Calculations on Al₂Co₂Ir₂FeHf (No. 115) with MACE-MPA-0 (machine-learned potential) yield an average volume per atom of 13.9 Å^3/atom. Calculations on RhMn₅ (No. 123) with optB86b-vdW yield a total magnetic moment per atom of 3.06 μ_B/atom. With DFT (PBEsol), we obtain for Cd₃Mn₂Zr (No. 123) an electronic DOS in a window of about ±0.4 eV centered on the Fermi energy of 0.750 states/eV per atom and a maximum atom-resolved spin moment of 3.615 Bohr magnetons. With rVV10, we obtain for Kr (No. 225) (2 GPa) (remark: doubtful) a hole conductivity effective mass (directional harmonic mean) of 1.197 m₀. Calculations on ZnCa₃O (No. 221) ((110) plane strained biaxially by +2%, remaining dimensions unchanged) with DFT (PBEsol) yield an electronic DOS in a window of about ±0.2 eV centered on the Fermi energy of 0.652 states/eV per atom, an E(ε) − E(0) of 6.326 meV per atom and an avg. in-plane stress (+ = tension) of 2.270 GPa. Calculations on CrRu8 (I4/mmm) with HSE06 hybrid DFT yield a calculated band gap of 0.00 eV. With DFT (PBEsol), we obtain for CdB2O4 (Cccm) a polycrystalline shear wave velocity of 3.413 km/s and a Debye temperature derived from elastic moduli of 537.9 K. With DFT-LDA, we obtain for ReMo₃Se₄Te₄ (No. 6) an electronic DOS in a window of about ±0.4 eV centered on the Fermi energy of 0.283 states/eV per atom. Calculations on GaCo₃Mn₂S₈ (No. 166) with HISS (remark: not the ground state) yield a maximum atom-resolved spin moment of 4.426 Bohr magnetons. With DFT (PBEsol), we obtain for Co₂Mn₁₃ (No. 12) (5 GPa) (remark: doubtful) an electronic DOS in a window of about ±0.4 eV centered on the Fermi energy of 1.343 states/eV per atom, a DOS spin polarization near EF of 8.25 % and a maximum atom-resolved spin moment of 1.144 Bohr magnetons. Calculations on Si2CAs4 (Aea2) with r²SCAN+D4 (remark: doubtful: the gap is so narrow that the bands may be crossed or inverted) yield a calculated minimum direct band gap of 0.675 eV. With r2SCAN meta-GGA, we obtain for Pd₄AuY (No. 216) an average volume per atom of 17.4 Å^3/atom. Calculations on Sb₄Se₃ (No. 166) (-3% biaxial strain parallel to (0001)) with PET-OMAD-S+D3(BJ) (machine-learned potential) yield an average volume per atom of 25.3 Å^3/atom. With DFT-LDA, we obtain for Ga₃NAs₂ (No. 119) a ΔEf of -0.20 eV/atom. With TM, we obtain for NbZrCN (No. 51) (-0.5% biaxial strain parallel to (001)) an average volume per atom of 11.5 Å^3/atom. Calculations on In₅Pd₄Co (No. 123) with DFT (PBEsol) yield an average volume per atom of 16.6 Å^3/atom. With DFT-LDA, we obtain for RuTi₃ (No. 71) an electronic DOS in a window of about ±0.2 eV centered on the Fermi energy of 1.080 states/eV per atom and a Fermi-surface average of vF of 2.842 10⁵ m/s. Calculations on SnGeS₃ (No. 162) with HSE06 hybrid DFT yield an electronic DOS in a window of about ±0.2 eV centered on the Fermi energy of 0.314 states/eV per atom. Calculations on IrMn₂O₄ (No. 74) (Imma ordering, 46% unlike pairs) with DFT (PBEsol) (remark: not the ground state) yield a ΔEf of -0.99 eV/atom. With DFT (PBEsol), we obtain for GaAl4BP6 (P3m1) an elastic constant C13 of 50.06 GPa, an elastic constant C33 of 197.2 GPa, an elastic constant C44 of 44.01 GPa, a ν (Hill average) of 0.272, an empirical Vickers hardness estimate of 7.460 GPa and a longitudinal acoustic velocity (polycrystalline average) of 7.594 km/s. Experimentally, BiCuEu (P63/mmc) has a saturation moment per atom of 2.43 μB (hexagonal ZrBeSi-type, single crystal, in a saturating field, along c, 2 K, isothermal magnetisation up to 16 T). Calculations on BiCuEu (No. 194) with DFT (PBEsol) yield a total magnetic moment per atom of 2.33 μ_B/atom. With PBE0, we obtain for Y₄In₃BN₈ (No. 156) a calculated minimum direct band gap of 1.745 eV. With rVV10, we obtain for C₂₀H₁₆Br₄FeS₈Se₈ (No. 2) (-0.8% biaxial strain parallel to (010)) an average volume per atom of 15.5 Å^3/atom. Calculations on ZnPbTi4N2 (P-6m2) (-0.8% biaxial strain in the (0001) plane) with DFT (PBEsol) yield a calculated band gap of 0.00 eV.